DFT results

Q: What does mBEEF give for trigonal HfZrRu$_{2}$N$_{4}$ (P3m1) (remark: doubtful: it includes the strain energy of another functional's geometry)?
A: The formation energy per atom is -0.59 eV atom⁻¹.

Experimentally, C24H12Cl4N4O2S8 (P-1) has a = 3.757, b = 12.243, c = 15.804 Å (293.1 K, X-ray diffraction, on the paper's own axes).
Q: What does r²SCAN+D3(BJ) give for triclinic C$_{24}$H$_{12}$Cl$_{4}$N$_{4}$O$_{2}$S$_{8}$ (P-1) (at 1.5 GPa)?
A: The lattice parameter a is 3.577 Å, the b lattice parameter is 11.68 Å, the lattice parameter c is 15.51 Å, the volumetric mass density is 2.063 g/cm3, the avg. NN distance r$_{NN}$ is 1.303 Å and the shortest S nearest-neighbour distance is 1.711 Å.

Task: estimate the DFT-PBEsol result for orthorhombic IrFeBi$_{2}$O$_{8}$ (Cmmm).
Answer: DOS within ~0.4 eV of E$_{F}$ 0.618 states/eV per atom, spin polarisation near the Fermi level -18.94 % and largest single-site spin moment (m$_{max}$) 2.890 Bohr magnetons

Task: estimate the DFT-r2SCAN result for cubic Tl$_{3}$PoF (Pm-3m).
Answer: formation energy per atom -0.90 eV atom⁻¹

Q: What does DFT (LDA) give for cubic yttrium monobismuthide (YBi) (Pm-3m)?
A: The DOS within ~0.2 eV of E$_{F}$ is 1.082 states/eV per atom.

Task: estimate the DFT-PBEsol result for monoclinic Co$_{2}$PdCu$_{2}$ (C2/m) (120° spiral magnetic order) (remark: doubtful).
Answer: energy referenced to the solution from a parallel initial spin alignment 158.6 meV per Co atom

Task: estimate the PET-OMat-S (machine-learned potential) result for NbPt3 (Pm-3m) (on the lattice of NbIr3).
Answer: G$_{VRH}$ 94.82 GPa, aggregate Young's modulus Y (VRH) 257.6 GPa, C$_{11}$ 401.2 GPa, C$_{12}$ 255.2 GPa, C$_{44}$ 112.9 GPa and isotropic Poisson ratio (VRH) 0.359

Q: What does MACE-MPA-0 (machine-learned potential) give for orthorhombic CdZnSnO$_{4}$ (Pmma) (ε_[001] = -1%, uniaxial)?
A: The E$_{strain}$ is 0.421 meV per atom and the uniaxial stress (tension positive) is -1.010 GPa.

Task: estimate the DFT-r2SCAN result for CrIr3 (P63/mmc) (+2.25% uniaxial strain along [0001]) (remark: doubtful).
Answer: volume per atom 13.9 A^3/atom

Q: What does mBEEF give for a nanosheet of C$_{3}$NH$_{5}$Br (remark: doubtful)?
A: The electron band mass is 8.35 m_e.

Task: estimate the optB88-vdW result for cubic Sc$_{3}$CdIr$_{4}$Rh$_{4}$Al$_{4}$ (P-43m) (remark: doubtful).
Answer: DOS within ~0.4 eV of E$_{F}$ 0.224 states/eV per atom

Task: estimate the r²SCAN+rVV10 result for orthorhombic C$_{3}$H$_{3}$BrO$_{2}$ (Cmc2$_{1}$) (remark: doubtful).
Answer: electron band mass 4.38 m_e

Task: estimate the DFT-HSE06 result for orthorhombic Ti$_{5}$NbRu$_{6}$ (Immm).
Answer: calculated band gap 0.00 eV

Task: estimate the DFT-r2SCAN result for Ag2BeSe4Sn (I-42m).
Answer: volume per atom 24.5 A^3/atom

In experiments on GeO2 (P42/mnm), the volume is 9.21 Å³/atom (diffraction).
Task: estimate the DFT-PBEsol result for cristobalite-type germanium(IV) oxide (P4$_{1}$2$_{1}$2) (remark: doubtful: two programs disagree under PBEsol).
Answer: volume per atom 14.9 A^3/atom

Q: What does r²SCAN+D3(BJ)-ATM give for orthorhombic CaPdS$_{2}$O (Cmcm) (lattice fixed to that of SrPdS$_{2}$O)?
A: The DOS within ~0.2 eV of E$_{F}$ is 0.396 states/eV per atom.

Q: What does DFT (LDA) give for rhombohedral GeBr$_{3}$ (R-3) (lattice fixed to that of GeI$_{3}$)?
A: The calculated band gap is 2.27 eV.

Q: What does DFT-r2SCAN give for tetragonal CaLaZn (I4mm)?
A: The lattice parameter a is 3.666 Å, the lattice parameter c is 13.70 Å, the volumetric mass density is 4.410 g/cm3, the avg. NN distance r$_{NN}$ is 3.172 Å, the shortest Zn nearest-neighbour distance is 3.168 Å and the longest Zn–neighbour distance in the first coordination sphere is 3.178 Å.

Task: estimate the MACE-MPA-0 (machine-learned potential) result for NaZnSb (P4/nmm) (+3% biaxial strain in the (001) plane, other dimensions held).
Answer: E$_{strain}$ 9.574 meV per atom and mean in-plane stress σ$_{∥}$ (positive = tensile) 1.909 GPa

Task: estimate the DFT-r2SCAN result for orthorhombic Pb$_{3}$SnS$_{4}$ (Cmmm).
Answer: total energy with respect to the C2/m configuration with 42% unlike-atom pairs 0.597 meV per atom

Q: What does DFT-HSE06 give for orthorhombic Ag$_{3}$NbSeTe$_{3}$ (Ima2) (Cm ordering, 42% unlike pairs)?
A: The volume per atom is 33.2 A^3/atom.

Q: What does MEAM (force field) give for V3Co7 (C2/m) (-0.5% biaxial strain in the (100) plane)?
A: The volume per atom is 11.2 A^3/atom.

Task: estimate the DFT-HSE06 result for orthorhombic aluminium(II) oxide (AlO) (Imm2).
Answer: calculated band gap 3.15 eV

Q: What does DFT-r2SCAN give for tetragonal Fe$_{3}$Pt$_{2}$Co$_{3}$ (P-4m2)?
A: The calculated band gap is 0.00 eV.

Task: estimate the r²SCAN+SOC result for orthorhombic Lu$_{5}$BiSe$_{4}$ (Immm).
Answer: calculated band gap 0.00 eV

Q: What does DFT-HSE06 give for tetragonal BaSe$_{2}$Te (P-42$_{1}$m)?
A: The calculated band gap is 1.86 eV.

Q: What does DFT (LDA) give for monoclinic Sc$_{2}$In$_{2}$N$_{3}$F$_{3}$ (C2)?
A: The calculated smallest valence-to-conduction band gap at the same k-point is 1.900 eV.

Task: estimate the DFT-HSE06 result for trigonal V$_{2}$Sn$_{2}$S$_{7}$Se (P3m1) (at 1 GPa).
Answer: calculated band gap 0.00 eV

In experiments on C8H16N2O8S2 (P-1), the volume is 9.32 Å³/atom (295 K, diffraction).
Q: What does rVV10 give for triclinic C$_{8}$H$_{16}$N$_{2}$O$_{8}$S$_{2}$ (P-1) (remark: doubtful: the cell isn't fully relaxed)?
A: The volume per atom is 9.0 A^3/atom.

Measurements on SiO2 (phase not stated) find a band gap of 9.1 eV (298 K).
Task: estimate the HSEsol result for orthorhombic tridymite (silicon(IV) oxide) (C222$_{1}$).
Answer: calculated band gap 7.35 eV

Q: What does DFT-PBEsol give for tetragonal Sc$_{3}$CoPt$_{2}$ (P4/mmm) (+0.75% equibiaxial strain in (001))?
A: The lattice parameter a is 3.247 Å, the lattice parameter c is 9.435 Å, the volumetric mass density is 9.748 g/cm3, the avg. NN distance r$_{NN}$ is 2.769 Å, the shortest Sc nearest-neighbour distance is 2.735 Å and the longest Sc–neighbour distance in the first coordination sphere is 3.247 Å.

Q: What does r²SCAN+rVV10 give for tetragonal indium monobismuthide (InBi) (P4/nmm) (ε_[110] = +1%, uniaxial) (remark: doubtful: the k-mesh, or the interpolation on it, may be too coarse)?
A: The DOS within ~0.2 eV of E$_{F}$ is 0.233 states/eV per atom and the Fermi velocity averaged over the Fermi surface is 6.141 10⁵ m/s.